DFT results

formula & symmetry & case & method & remark & result & measured \\
\hline
HfMgF6 & Fm-3m, No. 225 & conduction-band electrons & r2SCAN with spin–orbit coupling & The electrons are so heavy that they may hop rather than move in bands, which the calculation assumes & S at carrier concentration 1e+18 cm⁻³ and T = 300 K -828 uV/K; S at carrier concentration 1e+19 cm⁻³ and T = 300 K -630 uV/K; S at carrier concentration 1e+20 cm⁻³ and T = 300 K -432 uV/K; S at carrier concentration 1e+21 cm⁻³ and T = 300 K -238 uV/K & - \\
PdPrKO3 & C2/m, No. 12 & - & DFT (r2SCAN) & - & volume 15.8 Å³ per atom & volume = 15.59 Å³/atom (294 K, diffraction) \\
Pt2TeSe3 & C2/m, No. 12 & p-type conduction & r2SCAN with spin–orbit coupling & The undoped crystal's own electrons and holes change the coefficient by 10 μV/K or more up to 10²⁰ per cm³ at 300 K, up to 10²⁰ at 600 K and up to 10²¹ at 900 K, and the second set's often at heavier doping and lower temperature too. Those values, of which some even have their sign reversed, hang on the gap, and on giving electrons and holes the same relaxation time. r2SCAN usually makes a gap too narrow. HSE06 gives these bands a gap of 0.30 eV & S at carrier concentration 1e+18 cm⁻³ and T = 600 K -76 uV/K; S at carrier concentration 1e+19 cm⁻³ and T = 600 K -61 uV/K; S at carrier concentration 1e+20 cm⁻³ and T = 600 K 76 uV/K; S at carrier concentration 1e+21 cm⁻³ and T = 600 K 62 uV/K & - \\
LiPdIn2 & Fm-3m & - & DFT (r2SCAN) & - & Drude plasma energy 7.0 eV; r.m.s. band velocity at the Fermi level 1.14 ×10⁶ m/s; D(EF) including both spins 0.26 per eV per atom; total e–ph coupling constant 0.40; λtr 0.41; phonon energy at which the cumulative transport electron-phonon coupling reaches half its total 9.0 meV & - \\
PuBr3-type dysprosium chloride & - & conduction-band electrons & r2SCAN with spin–orbit coupling & - & maximum PF/τ at 300 K 4.8 ×10¹⁰ W/(m K² s); maximum PF/τ at 600 K 13 ×10¹⁰ W/(m K² s); maximum PF/τ at 900 K 25 ×10¹⁰ W/(m K² s) & - \\
kesterite SnBeCu2Se4 & - & p-type conduction & r2SCAN with spin–orbit coupling & The undoped crystal's own electrons and holes change the coefficient by 10 μV/K or more up to 10¹⁸ per cm³ at 600 K and up to 10¹⁹ at 900 K, and the second set's often at heavier doping and lower temperature too. Those values, of which some even have their sign reversed, hang on the gap, and on giving electrons and holes the same relaxation time. r2SCAN usually makes a gap too narrow. HSE06 gives these bands a gap of 1.12 eV & peak thermoelectric power factor per relaxation time at 300 K for a thermopower magnitude of 100 μV/K or more 15 ×10¹⁰ W/(m K² s) & - \\
CrFeMgO4 & P4122, No. 91 & 600 K & r2SCAN+U & - & intragranular κ_lat along the a axis (grain size 100 nm) 8.4 W/m-K; κL along b in a single 100 nm grain 8.4 W/m-K; lattice thermal conductivity along the c axis within a single 100 nm grain 8.8 W/m-K & - \\
AlGeSe & R-3m, No. 166 & p-type conduction & HSE06 with spin–orbit coupling & - & S at carrier concentration 1e+18 cm⁻³ and T = 300 K 397 uV/K; S at carrier concentration 1e+19 cm⁻³ and T = 300 K 201 uV/K; S at carrier concentration 1e+20 cm⁻³ and T = 300 K 57 uV/K & - \\
magnesium orthostannate & Pbam, No. 55 & 300 K & DFT (r2SCAN) & - & percentage ratio of third-order to harmonic forces under classical thermal sampling 14; percent 4-phonon contribution to τ⁻¹ of heat-carrying phonons 7; off-diagonal contribution to lattice thermal conductivity in percent 4 & - \\
GdFeO3-type bismuth manganite & - & - & r2SCAN+U & - & rms vibrational amplitude of Bi in the a direction at 298 K 0.082 Å; b-axis RMS displacement of Bi at 298 K 0.098 Å; rms vibrational amplitude of bismuth in the c direction at 298 K 0.081 Å; rms vibrational amplitude of Mn in the a direction at 298 K 0.067 Å; b-axis RMS displacement of Mn at 298 K 0.063 Å; rms vibrational amplitude of manganese in the c direction at 298 K 0.073 Å & - \\
Sc4C3 & I-43d & - & DFT (r2SCAN) & - & pressure dependence ∂νi/∂P of the highest-frequency vibration 3.4 cm-1/GPa; Gruneisen parameter of the highest phonon mode 0.67; lowest Grüneisen parameter among modes from 50 cm-1 upward 0.48; modulus of volume elasticity 118 GPa & bulk modulus = 157 GPa \\
Ba2VO9P2 & C2/c, No. 15 & 300 K & r2SCAN+U & - & median mean free path (MFP) of heat-conducting phonons 7.0 nm; median phonon group velocity (heat-carrying modes) 2.2 km s⁻¹; τ_median of heat-conducting phonons 2.8 ps & - \\